compound & symmetry & expt. & method & average volume per atom [Å³/atom] \\
\hline
Y$_{3}$Ni$_{8}$ & Im$\bar{3}$m, cubic & - & DFT (r2SCAN) & 15.0 \\
KBaZrNbO6 & F-43m & - & DFT (r2SCAN) & 13.9 \\
Zr4O6(OH)4·H2O & C2/c & - & DFT (r2SCAN) & 9.7 \\
LiNi$_{2}$H$_{3}$ & I4/mmm, tetragonal & - & DFT (r2SCAN) & 6.3 \\
GaN (gallium(III) nitride) & P4/nmm, tetragonal & GaN (P63mc): volume = 11.52 Å³/atom (diffraction) & r2SCAN+rVV10 & 12.0 \\
HoTi$_{31}$C$_{31}$H & Cm, monoclinic & - & DFT (r2SCAN) & 10.3 \\
LiCoV$_{4}$O$_{8}$ & R$\bar{3}$m, rhombohedral & - & DFT (r2SCAN) & 10.2 \\
KGeTaO$_{5}$ & Pnna, orthorhombic & KGeTaO5 (Pna21): volume = 15.31 Å³/atom (diffraction) & DFT (r2SCAN) & 15.4 \\
BaPtTeO$_{6}$ & P312, trigonal & - & hybrid DFT (HSE06) & 15.4 \\
Ba$_{2}$Y$_{2}$(CN$_{2}$)$_{5}$ & C2/m, monoclinic & - & DFT (r2SCAN) & 15.4 \\
MoIr2 & P21/m & - & DFT (r2SCAN) & 14.5 \\
BaInI3 & P21/c & - & DFT (r2SCAN) & 44.7 \\
RbKNb$_{2}$Te$_{4}$ & P$\bar{3}$m1, trigonal & - & r2SCAN+rVV10 & 28.5 \\
V$_{5}$O$_{9}$ & C2/c, monoclinic & V5O9 (P-1): volume = 9.99 Å³/atom (diffraction) & DFT (r2SCAN) & 10.5 \\
Hf6Ge7Se7 & Cmc21 & - & r2SCAN+rVV10 & 18.9 \\
Li2BiCu4O8 & I4/mmm & - & DFT (r2SCAN) & 12.8 \\